Computed values

| compound | space group | theory | B0 [GPa] | lab value |
|---|---|---|---|---|
| AuCV2 | P63/mmc | r²SCAN | 203 | - |
| Cs2Sn2O3 | Pnma | r²SCAN | 15 | - |
| N8Sc5Zr3 | R-3m | GGA-PBEsol | 234 | - |
| Co3Ga2Zr | P-3m1 | r²SCAN | 156 | - |
| B2Hf2Zn | P-6m2 | r²SCAN | 149 | - |
| BiSe2 (bismuth diselenide) | C2/m | r2SCAN+rVV10 | 31 | - |
| S4Sc3 | P63/m | r²SCAN | 60 | - |
| H2Mg3O4 | P-3m1 | r2SCAN+rVV10 | 90 | - |
| η-Hf3N2 | R-3m | r²SCAN | 223 | - |
| Ca5Sb2Te2 | C2/m | r²SCAN | 29 | - |
| C2Hf6N3 | P-31m | r²SCAN | 227 | - |
| CGd2IN3 | Cmmm | r²SCAN | 86 | - |
| Ge3LaV | P63/mmc | r2SCAN+rVV10 | 94 | - |
| α-yttrium fluorosulfide | P4/nmm | r²SCAN | 114 | - |
| Ti3PtC | Imma | r²SCAN | 194 | - |
| AlAsO4 (aluminum arsenate) | P3121 | r²SCAN | 34 | bulk modulus 36 GPa (low-quartz type, single crystal, single-crystal X-ray diffraction in diamond-anvil cell) |
| Ba3GaN3 | P63/m | r2SCAN+rVV10 | 51 | - |
| O14Sn5Ti5 | P1 | GGA-PBEsol | 58 | - |
| B19 MoPt | - | r²SCAN | 296 | - |
| Nb2TcZr | Immm | r²SCAN | 177 | - |
| N2UZr | R-3m | r²SCAN | 230 | - |
| SbSe4Te | P2/m | r2SCAN+rVV10 | 34 | - |
| AsSb3Te3 | R-3m | r2SCAN+D4 | 34 | - |
| O6ScSr2W | R-3 | r2SCAN+U | 166 | - |
| CuInSe4Sn | I-4 | r2SCAN+rVV10 | 37 | - |
| C3GaV4 | P63/mmc | r²SCAN | 237 | - |
| Mg3RhSn | Cmcm | r²SCAN | 73 | - |
| Cu2CdGeTe2S2 | Fmm2 | r2SCAN+rVV10 | 64 | - |
| Pb4Sn11Te16W | I4/mmm | r2SCAN+rVV10 | 38 | - |
| GeLa2Pt3 | R-3m | r²SCAN | 137 | - |
| C2ErW | Pnma | r²SCAN | 224 | - |
| B4TaW3 | Pmm2 | GGA-PBEsol | 345 | Ta0.25W0.75B (alloy, Cmcm): bulk modulus 340 GPa (radial X-ray diffraction in a diamond-anvil cell) |